{"formula": "InGa4AlP6", "sg": "Cm", "xc": "GGA-PBEsol", "volume [Å^3/atom]": 21.0}
{"formula": "ScGa2AlO6", "sg": "R3", "case": "+1% uniaxial strain along [11-20]", "xc": "GGA-PBE", "volume [Å^3/atom]": 10.2}
{"formula": "CaCu5-type lanthanum pentanickel", "case": "+1.6% biaxial strain in the (0001) plane", "xc": "GGA-PBEsol", "volume [Å^3/atom]": 14.0, "lab value": "unstrained LaNi5 (P6/mmm): volume = 14.46 Å³/atom (diffraction)"}
{"formula": "RuO2", "sg": "Pa-3", "xc": "MACE-MPA-0 (machine-learned potential)", "volume [Å^3/atom]": 10.0, "lab value": "RuO2 (P42/mnm): volume = 10.46 Å³/atom (diffraction)"}
{"formula": "TaVW2", "sg": "Pmmm", "xc": "GGA-PBEsol", "volume [Å^3/atom]": 15.5}
{"formula": "KFeSe2", "sg": "C2/c", "case": "-0.75% biaxial strain in the (001) plane", "xc": "GGA-PBEsol", "volume [Å^3/atom]": 25.3}
{"formula": "AuSbTe2", "sg": "P3m1", "xc": "DFT-LDA", "volume [Å^3/atom]": 33.9}
{"formula": "ZrSi4C2Ge3", "sg": "R3m", "xc": "rev-vdW-DF2", "volume [Å^3/atom]": 16.4}
{"formula": "InGaS2", "sg": "P63mc", "xc": "rVV10", "volume [Å^3/atom]": 24.8}
{"formula": "YScGaN3", "sg": "P3m1", "xc": "PET-OMat-S (machine-learned potential)", "volume [Å^3/atom]": 12.0}
{"formula": "α-Ti3C2Si", "case": "+1.5% biaxial strain in the (0001) plane", "xc": "CHGNet 0.3.0 (machine-learned potential)", "volume [Å^3/atom]": 12.2, "lab value": "unstrained Ti3C2Si (P63/mmc): volume = 11.89 Å³/atom (diffraction)"}
{"formula": "Ti2PtAu", "sg": "P4/mmm", "xc": "RPBE", "volume [Å^3/atom]": 16.6}
{"formula": "ZrTa3Si4", "sg": "Pmm2", "xc": "DFT-LDA", "volume [Å^3/atom]": 15.9}
{"formula": "rutile WO2", "sg": "P42/mnm", "xc": "GGA-PBE", "volume [Å^3/atom]": 11.3, "lab value": "WO2 (P21/c): volume = 11.09 Å³/atom (diffraction)"}
{"formula": "Na3In", "sg": "I4/mmm", "xc": "GGA-PBEsol", "volume [Å^3/atom]": 28.6}
{"formula": "Cd3B2Pb3C2", "sg": "P-6m2", "xc": "GGA-PBE", "volume [Å^3/atom]": 19.8}
{"formula": "ordered Cd0.4Zn0.6S", "sg": "R3m", "xc": "Stillinger-Weber (force field)", "volume [Å^3/atom]": 21.7}
{"formula": "Ba2TiPbO6", "sg": "Amm2", "xc": "GGA-PBE", "volume [Å^3/atom]": 15.2}
{"formula": "NaCl-type lanthanum phosphide", "case": "-1.2% biaxial strain in the (001) plane", "xc": "r2SCAN meta-GGA", "volume [Å^3/atom]": 27.4, "lab value": "unstrained LaP (Fm-3m): volume = 27.34 Å³/atom (diffraction)"}
{"formula": "LuNi2Si2", "sg": "I4/mmm", "xc": "CHGNet 0.3.0 (machine-learned potential)", "volume [Å^3/atom]": 14.5}
{"formula": "ordered YRe2Si0.5Ge0.5C", "sg": "Amm2", "case": "+0.8% biaxial strain in the (001) plane", "xc": "CHGNet 0.3.0 (machine-learned potential)", "volume [Å^3/atom]": 16.1}
{"formula": "Ba2Au3Sb3O8", "sg": "R32", "xc": "PW91", "volume [Å^3/atom]": 16.6}
{"formula": "MnFe2Co", "sg": "Immm", "xc": "MEAM (force field)", "volume [Å^3/atom]": 11.6}
{"formula": "Mo2SbS2", "sg": "P21/m", "xc": "GGA-PBEsol", "volume [Å^3/atom]": 18.4, "lab value": "volume = 18.68 Å³/atom (diffraction)"}